hcp copper in P6_3/mmc, no. 194; EAM (force field); cell volume per atom 12.0 Å3/atom [experiment: Cu (Fm-3m): volume 11.49 Å³/atom (180 K, diffraction)]
TlInAsBr in Fmmm, no. 69, biaxial ε∥ = +1%, (100) plane; PET-OMat-S (machine-learned potential); cell volume per atom 31.4 Å3/atom
MnFeCo2Ni4 in Pmm2, no. 25, biaxial ε∥ = -0.5%, (010) plane; DFT (PBE); cell volume per atom 11.2 Å3/atom
In4TeSeS2 in P3m1; PBE+D3(BJ); cell volume per atom 29.2 Å3/atom
CaCu5-type lanthanum pentanickel in P6/mmm, no. 191, at a pressure of 4 GPa; DFT (PBEsol); cell volume per atom 13.4 Å3/atom [experiment: LaNi5 (P6/mmm) at ambient pressure: volume 14.46 Å³/atom (diffraction)]
Zr5CN4 in R-3m, no. 166, biaxial ε∥ = -0.8%, (10-10) plane; PET-OMat-S (machine-learned potential); cell volume per atom 12.2 Å3/atom
ordered LiTa0.5Nb0.5O3 in C2, no. 5; DFT (PBEsol); cell volume per atom 11.9 Å3/atom
ZnS in R3m; MACE-MPA-0 (machine-learned potential); cell volume per atom 20.2 Å3/atom [experiment: ZnS (16-layer polytype, P63mc): volume 19.78 Å³/atom (diffraction)]